Simulation summary

| Compound | Space group | Case | Theory | Volume [Å³ per atom] | expt. |
|---|---|---|---|---|---|
| Nb2WMoO8 | Pmmm | - | GGA-PBE | 11.6 | - |
| WP | I41md, #109 | - | PET-OMAD-S (machine-learned potential) | 14.3 | WP (Pnma): volume 14.39 Å³/atom (diffraction) |
| ordered Sn0.5Si0.5O2 | Pmma, #51 | - | SevenNet-0 (machine-learned potential) | 22.7 | - |
| CaSnPbCl6 | P312, #149 | - | PET-OMat-S (machine-learned potential) | 31.0 | - |
| MoAg | Cmmm | -0.8% biaxial strain in the (100) plane | GGA-PBEsol | 15.7 | - |
| ordered Ge0.5Si0.5O2 | I41md, #109 | - | GGA-PBE | 8.9 | - |
| AlB2-type YB2 | P6/mmm | - | GGA-PBE | 12.1 | volume 12.12 Å³/atom (diffraction) |
| ordered In0.25Ga0.75N | P3m1, #156 | -2% uniaxial strain along [0001] | PET-OMat-S (machine-learned potential) | 12.7 | - |
| Fe2Co3Au3 | Pmmm, #47 | - | EAM (force field) | 13.4 | - |
| ordered MgSe0.25Te0.75 | P3m1, #156 | - | GGA-PBE | 32.5 | - |
| LuRe4Al8 | I4/mmm, #139 | at 4 GPa | GGA-PBEsol | 15.6 | - |
| Ni3S2 | R32 | -1.5% biaxial strain in the (0001) plane | GGA-PBE | 13.2 | unstrained Ni3S2 (R32): volume 13.60 Å³/atom (diffraction) |
| ordered HgS0.5Te0.5 | P3m1, #156 | - | Stillinger-Weber (force field) | 29.0 | - |
| CdPbSeTe | P3m1 | - | GGA-PBEsol | 36.4 | - |
| K2Sb4S7 | C2/c, #15 | - | PET-OMAD-S (machine-learned potential) | 26.4 | volume 27.20 Å³/atom (diffraction) |
| ordered CdS0.5Se0.5 | P3m1, #156 | - | GGA-PBE | 28.0 | - |